Calculated properties

Task: estimate the PBEsol result for a (023) slab of orthorhombic MoMn$_{2}$C (molybdenum manganese carbide) (Cmcm, no. 63) (ISPIN = 1).
Answer: specific surface energy 3.18 J m⁻²

Q: What does r2SCAN give for monoclinic ScZr$_{3}$N$_{5}$ (scandium zirconium nitride) (C2/m, no. 12) (ISPIN = 1)?
A: The ΔE$_{f}$ is -1.87 eV atom⁻¹.

Task: estimate the r2SCAN+rVV10 result for a rhombohedral Sb$_{4}$Se$_{3}$(10$\bar{1}$4) slab (R$\bar{3}$m, no. 166) (remark: perhaps lowered by a distortion).
Answer: specific surface energy 0.49 J m⁻²

Task: estimate the HSE06 result for triclinic SbI$_{2}$Cl (P$\bar{1}$, no. 2).
Answer: calculated E$_{g}$^dir 3.04 eV

Q: What does r2SCAN give for tetragonal intermetallic V$_{4}$CrRh (P4/nmm, no. 129)?
A: The magnetic moment is 0.10 μ_B/atom.

Q: What does r2SCAN+U give for CuSiO3 (Pmma)?
A: The volume per atom is 11.6 Å³/atom.
In the lab, CuSiO3 (R-3) shows a volume of 15.50 Å³/atom (diffraction).

Q: What does r2SCAN+U give for double perovskite Nd$_{2}$CoMnO$_{6}$ (remark: 4f levels left out)?
A: The calculated E$_{g}$^dir is 2.10 eV.

Q: What does r2SCAN+rVV10 give for trigonal MnZn$_{2}$Ga$_{2}$P$_{4}$ (manganese zinc gallium phosphide) (P3m1, no. 156)?
A: The density ρ is 4.41 g/cm³, the formation energy ΔE$_{cp}$ relative to the most competing phases is 27 meV per atom and the energy of cohesion is 3.42 eV atom⁻¹.

Task: estimate the r2SCAN+rVV10 result for monoclinic TbInSb$_{2}$ (terbium indium antimonide) (P2$_{1}$/m, no. 11).
Answer: ΔE$_{f}$ -0.72 eV atom⁻¹

Task: estimate the r2SCAN result for BaYCuO3 (Cmce).
Answer: ΔE$_{f}$ -2.68 eV atom⁻¹

Q: What does r2SCAN+rVV10 give for YHfSnN3 (Cm)?
A: The volume per atom is 16.7 Å³/atom.

Q: What does r2SCAN+U give for rhombohedral Ni$_{4}$Fe$_{2}$O$_{11}$ (nickel iron oxide) (R3m, no. 160)?
A: The magnetic moment is 0.00 μ_B/atom.

Task: estimate the r2SCAN+U result for monoclinic CuZnO$_{2}$ (copper zinc oxide) (C2/m, no. 12).
Answer: calculated E$_{g}$^dir 1.89 eV

Task: estimate the r2SCAN result for CuSc3O6 (R3).
Answer: density ρ 4.39 g/cm³, formation energy ΔE$_{cp}$ relative to the most competing phases 98 meV per atom and energy of cohesion 6.25 eV atom⁻¹

Task: estimate the r2SCAN result for a (010) slab of monoclinic Na$_{2}$CoAlO$_{4}$ (sodium cobalt aluminum oxide) (Pc, no. 7).
Answer: specific surface energy 0.82 J m⁻²

Task: estimate the r2SCAN+U result for cubic AcCuO₃ (#221).
Answer: B$_{0}$ 169 GPa

Task: estimate the r2SCAN result for Ba3Ti6Ta2O21 (P63/mcm).
Answer: ΔE$_{f}$ -3.19 eV atom⁻¹

Task: estimate the r2SCAN+rVV10 result for monoclinic PdCrSe$_{3}$ (palladium chromium selenide) (P2$_{1}$/m, no. 11).
Answer: density ρ 6.66 g/cm³, formation energy ΔE$_{cp}$ relative to the most competing phases 34 meV per atom, energy of cohesion 3.82 eV atom⁻¹ and electronic DOS g(E$_{F}$) 0.26 per eV per atom

Task: estimate the r2SCAN result for monoclinic Sc$_{7}$Ni$_{3}$P$_{3}$S$_{5}$ (Pm, no. 6).
Answer: volume per atom 17.3 Å³/atom

Q: What does PBEsol give for cubic intermetallic TiCrCuAl (F$\bar{4}$3m, no. 216)?
A: The ΔE$_{f}$ is 0.02 eV atom⁻¹.

Task: estimate the r2SCAN+rVV10 result for tetragonal CuMgZnInSe$_{4}$ (I$\bar{4}$, no. 82).
Answer: density ρ 5.01 g/cm³, formation energy ΔE$_{cp}$ relative to the most competing phases 20 meV per atom and energy of cohesion 3.46 eV atom⁻¹

Task: estimate the r2SCAN result for Li2CrTi3N6 (Pm).
Answer: calculated band gap 0.59 eV

Q: What does r2SCAN+rVV10 give for trigonal MnCuZnP$_{2}$ (manganese copper zinc phosphide) (P3m1, no. 156)?
A: The largest atom-resolved magnetic moment is 4.00 μ_B, the saturation magnetic polarisation J$_{s}$ is 0.63 T, the absolute DOS spin polarization at E$_{F}$ is 70 % and the energy of the lowest non-ferromagnetic order relative to the ferromagnetic state is 44 meV per magnetic atom.

Task: estimate the r2SCAN result for orthorhombic La$_{2}$In$_{3}$N$_{5}$ (lanthanum indium nitride) (Cmc2$_{1}$, no. 36).
Answer: density ρ 6.50 g/cm³, formation energy ΔE$_{cp}$ relative to the most competing phases 32 meV per atom and energy of cohesion 4.54 eV atom⁻¹